First-principles data

Measurements on Cs2NaLaCl6 (elpasolite, Fm-3m) find a density of 3.26 g/cm³ (single crystal, Ce-doped).
Q: What does r²SCAN give for Cs$_{2}$NaLaCl$_{6}$ (cesium sodium lanthanum chloride) (P4/mmm, tetragonal) (pressure: 2 GPa)?
A: The lattice constant a is 7.526 Å, the lattice constant c is 5.479 Å, the density ρ is 3.427 g cm⁻³, the average nearest-neighbor distance is 2.885 Å, the minimum first-shell distance around Cs is 3.763 Å and the maximum distance from Cs to its first-shell neighbors is 3.819 Å.

Task: estimate the PBEsol result for N$_{3}$Nb$_{2}$Ta (Amm2, orthorhombic) (uniaxial strain ∥ [100]: -0.75%).
Answer: lattice constant a 2.841 Å, b-axis length 2.935 Å, lattice constant c 15.25 Å, density ρ 10.68 g cm⁻³, average nearest-neighbor distance 2.205 Å and minimum first-shell distance around N 2.196 Å

Q: What does PBE give for O$_{6}$RuSnSr$_{2}$ (C2/m, monoclinic) (+1% (100) biaxial strain)?
A: The lattice constant a is 9.834 Å, the b-axis length is 5.741 Å, the lattice constant c is 5.829 Å, the density ρ is 6.103 g cm⁻³, the average nearest-neighbor distance is 2.127 Å and the minimum first-shell distance around O is 2.025 Å.

Q: What does rev-vdW-DF2 give for GeSb$_{2}$Te$_{7}$Y$_{2}$ (P3m1, trigonal) (+3% (0001) biaxial strain)?
A: The lattice constant a is 4.427 Å, the lattice constant c is 23.43 Å, the density ρ is 5.794 g cm⁻³, the average nearest-neighbor distance is 3.038 Å, the minimum first-shell distance around Y is 3.025 Å and the maximum distance from Y to its first-shell neighbors is 3.176 Å.

Task: estimate the r²SCAN result for Pb$_{3}$S$_{6}$Sn$_{2}$Zn (P4mm, tetragonal) (pressure: 1.5 GPa).
Answer: lattice constant a 4.100 Å, lattice constant c 17.26 Å, density ρ 6.391 g cm⁻³, average nearest-neighbor distance 2.634 Å, minimum first-shell distance around Sn 2.706 Å and maximum distance from Sn to its first-shell neighbors 2.900 Å

Task: estimate the PBEsol result for Au$_{2}$CoCu (C2/m, monoclinic) (+1% (100) biaxial strain).
Answer: lattice constant a 8.579 Å, b-axis length 2.769 Å, lattice constant c 4.947 Å, density ρ 14.83 g cm⁻³, average nearest-neighbor distance 2.653 Å and minimum first-shell distance around Cu 2.652 Å

As measured, La2O2S (P-3m1) has a = 4.052 Å (powder XRD) and a density of 5.87 g/cm³ (293 K).
Q: What does PBEsol give for hexagonal lanthanum oxysulfide?
A: The lattice constant a is 4.016 Å, the lattice constant c is 6.872 Å, the density ρ is 5.916 g cm⁻³, the average nearest-neighbor distance is 2.520 Å, the minimum first-shell distance around S is 3.011 Å and the maximum distance from S to its first-shell neighbors is 3.011 Å.

Q: What does PBE give for Al$_{5}$As$_{5}$Ga$_{2}$P$_{2}$ (R3m, rhombohedral) (uniaxial strain ∥ [1$\bar{1}$00]: -3%)?
A: The lattice constant a is 3.931 Å, the lattice constant c is 69.05 Å, the density ρ is 3.758 g cm⁻³, the average nearest-neighbor distance is 2.421 Å, the minimum first-shell distance around Al is 2.386 Å and the maximum distance from Al to its first-shell neighbors is 2.479 Å.

Task: estimate the PBE result for TiVO4 (Pc) (+0.75% biaxial strain in the (001) plane).
Answer: lattice constant a 5.534 Å, b-axis length 4.645 Å, lattice constant c 5.441 Å, density ρ 4.272 g cm⁻³, average nearest-neighbor distance 1.851 Å and minimum first-shell distance around V 1.840 Å

Measurements on Ge (γ, tP12, P43212) find a density of 5880 kg/m³ (metastable, decompressed from high pressure). Measurements on unstrained Ge (γ-Ge, tetragonal, P43212) find a = 5.93, c = 6.98 Å (decompressed from β-Ge).
Q: What does PBE give for Ge (germanium) (P4$_{3}$2$_{1}$2, tetragonal) (uniaxial strain ∥ [110]: +2.4%)?
A: The lattice constant a is 6.064 Å, the lattice constant c is 7.141 Å, the density ρ is 5.513 g cm⁻³, the average nearest-neighbor distance is 2.531 Å, the minimum first-shell distance around Ge is 2.528 Å and the maximum distance from Ge to its first-shell neighbors is 2.559 Å.

Measurements on unstrained HfO2 (tetragonal, P42/nmc) find a density of 10.01 g/cm³ (high-temperature phase).
Task: estimate the PBEsol result for HfO$_{2}$ (hafnium oxide) (P4$_{2}$/nmc, tetragonal) (uniaxial strain ∥ [001]: -2%).
Answer: lattice constant a 3.573 Å, lattice constant c 5.042 Å, density ρ 10.86 g cm⁻³, average nearest-neighbor distance 2.076 Å, minimum first-shell distance around Hf 2.076 Å and maximum distance from Hf to its first-shell neighbors 2.076 Å

Q: What does PBEsol give for Li2Ca4ZnCd (R-3m) (-3% biaxial strain in the (0001) plane)?
A: The lattice constant a is 5.171 Å, the lattice constant c is 26.66 Å, the density ρ is 2.839 g cm⁻³, the average nearest-neighbor distance is 3.157 Å, the minimum first-shell distance around Ca is 3.140 Å and the maximum distance from Ca to its first-shell neighbors is 3.722 Å.

Q: What does PBE give for HfTaNbC3 (P3m1)?
A: The lattice constant a is 3.207 Å, the lattice constant c is 7.846 Å, the density ρ is 11.61 g cm⁻³ and the average nearest-neighbor distance is 2.254 Å.

Task: estimate the PBE result for Er9V4B (Cmcm, orthorhombic).
Answer: lattice constant a 9.007 Å, b-axis length 15.66 Å and lattice constant c 9.373 Å

Task: estimate the r²SCAN result for Cd6SeTe5 (Cmmm).
Answer: lattice constant a 6.018 Å, b-axis length 18.16 Å, lattice constant c 6.017 Å, density ρ 7.029 g cm⁻³ and average nearest-neighbor distance 2.954 Å

Q: What does PBE give for AlGa$_{6}$N$_{7}$ (C2/m, monoclinic) (+0.5% (100) biaxial strain)?
A: The lattice constant a is 9.454 Å, the b-axis length is 4.261 Å, the lattice constant c is 6.743 Å, the density ρ is 6.716 g cm⁻³, the average nearest-neighbor distance is 2.096 Å and the minimum first-shell distance around Ga is 2.104 Å.